Calculated properties

1. K2Cr5S8 (R-3m, No. 166): PBE largest atom-resolved magnetic moment 3.58 μB, magnetic polarization J 0.59 T, absolute DOS spin polarization at EF 100 %, energy advantage of parallel spin alignment over the best alternative arrangement 20 meV per magnetic atom
2. CuFeF6 (R-3, No. 148): r2SCAN largest atom-resolved magnetic moment 3.82 μB, magnetic polarization J 0.36 T
3. Mn2GeRuO6 (R-3, No. 148): r2SCAN+U largest atom-resolved magnetic moment 4.12 μB, energy advantage of parallel spin alignment over the best alternative arrangement -5 meV per magnetic atom
4. SrGdCrO4 (C2/m, No. 12): r2SCAN largest atom-resolved magnetic moment 6.86 μB, magnetic polarization J 0.91 T, energy advantage of parallel spin alignment over the best alternative arrangement -51 meV per magnetic atom
5. Ni3Co2MnO8 (R-3m, No. 166): r2SCAN+U largest atom-resolved magnetic moment 2.69 μB, magnetic polarization J 0.08 T, absolute DOS spin polarization at EF 100 %, energy advantage of parallel spin alignment over the best alternative arrangement -66 meV per magnetic atom
6. manganese(II) metaphosphate (I-42m, No. 121): r2SCAN largest atom-resolved magnetic moment 4.06 μB, magnetic polarization J 0.00 T, energy advantage of parallel spin alignment over the best alternative arrangement -2 meV per magnetic atom
7. Cs3Mo2I9 (R3m, No. 160): r2SCAN+rVV10 largest atom-resolved magnetic moment 2.19 μB, magnetic polarization J 0.00 T
8. NaOsO3 (P-1, No. 2): r2SCAN largest atom-resolved magnetic moment 0.83 μB, magnetic polarization J 0.00 T, energy advantage of parallel spin alignment over the best alternative arrangement -162 meV per magnetic atom [experiment: NaOsO3 (perovskite, Pnma): ordered moment = 1 μB (for Os)]
9. Mn2Tc3O8 (C2/m): r2SCAN+U (remark: the magnetic order is undecided) largest atom-resolved magnetic moment 4.15 μB, magnetic polarization J 0.00 T, energy advantage of parallel spin alignment over the best alternative arrangement -111 meV per magnetic atom
10. CsCoF4 (P4/mmm): PBE largest atom-resolved magnetic moment 2.85 μB, magnetic polarization J 0.00 T, energy advantage of parallel spin alignment over the best alternative arrangement -208 meV per magnetic atom
11. Fe4HgSb12 (Im-3): r2SCAN largest atom-resolved magnetic moment 1.82 μB, magnetic polarization J 0.00 T, absolute DOS spin polarization at EF 0.0 %, energy advantage of parallel spin alignment over the best alternative arrangement -52 meV per magnetic atom
12. LiMnCl3 (P1, No. 1): r2SCAN largest atom-resolved magnetic moment 4.42 μB, magnetic polarization J 0.28 T, energy advantage of parallel spin alignment over the best alternative arrangement -27 meV per magnetic atom
13. Li4Cr3F12 (P-1, No. 2): r2SCAN+U (remark: the magnetic order is undecided) largest atom-resolved magnetic moment 3.16 μB, magnetic polarization J 0.60 T, energy advantage of parallel spin alignment over the best alternative arrangement 0.0 meV per magnetic atom
14. Al17Mo4S32 (R3m, No. 160): r2SCAN (remark: the magnetic order is undecided) largest atom-resolved magnetic moment 0.26 μB, magnetic polarization J 0.01 T
15. FeRu3Sn2 (P-3m1): PBE largest atom-resolved magnetic moment 3.19 μB, magnetic polarization J 0.00 T, absolute DOS spin polarization at EF 0.0 %, energy advantage of parallel spin alignment over the best alternative arrangement -22 meV per magnetic atom
16. Na4CoO4 (Cmcm, No. 63): r2SCAN largest atom-resolved magnetic moment 2.99 μB, magnetic polarization J 0.00 T, energy advantage of parallel spin alignment over the best alternative arrangement -18.9 meV per magnetic atom